DFT results

Compound & Space group & Case & measured & Functional & Remark & Result \\
\hline
MgLaRhGe₂ & No. 119 & (100) surface plane, slab thickness = 6.2 Å & - & r2SCAN+SOC & - & density of electronic states g(E) within roughly 0.2 eV on either side of the Fermi level 0.642 states/eV per atom \\
W₇Mo & No. 229 & neutral W_{Mo}, in the molybdenum-rich limit, using a cell of 32 atoms & - & SevenNet-l3i5 (machine-learned potential) & - & ΔEf 0.16 eV \\
YRh₂Bi₂ & No. 59 & (010) surface plane, slab thickness = 7.1 Å & - & r2SCAN & - & theoretical bandgap energy 0.00 eV \\
α-YSF & P4/nmm & - & YSF (P63/mmc): volume 19.75 Å³/atom (diffraction) & PBEsol & - & V/N 15.8 Å³ per atom \\
TaSiP & No. 129 & - & - & HSE06 & - & theoretical bandgap energy 0.00 eV \\
IrCo₂Ni & No. 187 & (11-20) surface plane, slab thickness = 3.9 Å & - & HSE03 & doubtful: it includes the strain energy of another functional's geometry & surface energy σ 2.02 J m-2 \\
VPd₂Cu & No. 123 & (110) surface plane, slab thickness = 7.7 Å & - & r2SCAN & - & surface energy σ 1.93 J m-2 \\
ZrVS2Se2 & P2/m & sheet, 1 layer & - & rev-vdW-DF2 & - & magnetization M 0.18 μB per atom \\
Fe₃Ni₂ & No. 53 & (100) surface plane, slab thickness = 8.0 Å & - & PBEsol+DMFT & - & largest lasting magnetic moment of any d shell in the paramagnetic regime 2.542 μ_B; max. d-shell μ_inst 2.765 μ_B \\
InBiO₄ & No. 65 & (010) surface plane, slab thickness = 10.6 Å & - & r2SCAN & - & ionization energy 7.67 eV \\
CoCu3 & P-6m2 & - & - & PBEsol & - & density of electronic states g(E) within roughly 0.2 eV on either side of the Fermi level 0.638 states/eV per atom; avg. Fermi velocity vF 4.425 10⁵ m/s; spin polarization around the Fermi energy -46.18 %; shear modulus (VRH average) 65.53 GPa; VRH-averaged elastic modulus E 175.4 GPa; single-crystal elastic constant C11 287.1 GPa \\
Hf₄AuS₈ & No. 216 & (001) surface plane, slab thickness = 10.4 Å & - & MS-PBEl & - & E_vac − EF 4.51 eV \\